DFT results

According to HSE06+D3, wolframite-type InNbO4 has a mean atomic volume of 12 Å^3/atom. Measurements on InNbO4 (P2/c) find a volume of 11.96 Å³/atom (diffraction).
According to SCAN, ScCu2 in I4/mmm has a mean atomic volume of 15 Å^3/atom.
At the SCAN level, β-K3AlF6 in I4/m shows a mean atomic volume of 15 Å^3/atom.
According to B3LYP, GdFe3(BO3)4 in R32 has a mean atomic volume of 10 Å^3/atom. In the lab, GdFe3(BO3)4 (R32) shows a volume of 9.87 Å³/atom (297 K, diffraction).
At the BEEF-vdW level, CsBi4Te6 in C2/m, no. 12 shows a mean atomic volume of 40 Å^3/atom. Measurements on CsBi4Te6 (C2/m) find a volume of 36.49 Å³/atom (293 K, diffraction).
According to rVV10, inverse spinel MgFe2O4 in Imma, no. 74 has a mean atomic volume of 11 Å^3/atom. As measured, MgFe2O4 (P4122) has a volume of 9.98 Å³/atom (diffraction).
At the DFT (r2SCAN) level, Bi3(TeO6)(BO3) in P6_3, no. 173 shows a mean atomic volume of 14 Å^3/atom. Experimentally, it has a volume of 13.97 Å³/atom (293 K, diffraction).
According to DFT (r2SCAN), Co2TiSi in Fm-3m, no. 225 has a mean atomic volume of 12 Å^3/atom.
At the DFT (r2SCAN) level, RuB2-type OsB2 shows a mean atomic volume of 9 Å^3/atom. Experimentally, it has a volume of 9.18 Å³/atom (diffraction).
According to DFT (r2SCAN), Mo5Ge3 in P6_3/mcm, no. 193 has a mean atomic volume of 15 Å^3/atom.
At the PBE+D3 level, sphalerite-type CuF shows a mean atomic volume of 14 Å^3/atom.
According to RPBE, NaBO2 in R-3c, no. 167 has a mean atomic volume of 12 Å^3/atom. Experiment gives NaBO2 (R-3c) a volume of 11.08 Å³/atom (diffraction).
At the B3LYP level, Rb3Ta2AsS11 in Cc, no. 9 shows a mean atomic volume of 30 Å^3/atom. Experiment gives Rb3Ta2AsS11 (Cc) a volume of 25.67 Å³/atom (100 K, diffraction).
At the hybrid DFT (HSE06) level, claudetite I (As2O3) shows a mean atomic volume of 18 Å^3/atom. In the lab, it shows a volume of 15.41 Å³/atom (diffraction).
At the BLYP level, PbVO2(SeO3)F in Pbca shows a mean atomic volume of 16 Å^3/atom. As measured, it has a volume of 14.46 Å³/atom (293 K, diffraction).
According to optB88-vdW, elpasolite Cs2AgBiCl6 has a mean atomic volume of 31 Å^3/atom. Experimentally, it has a volume of 31.43 Å³/atom (293 K, diffraction).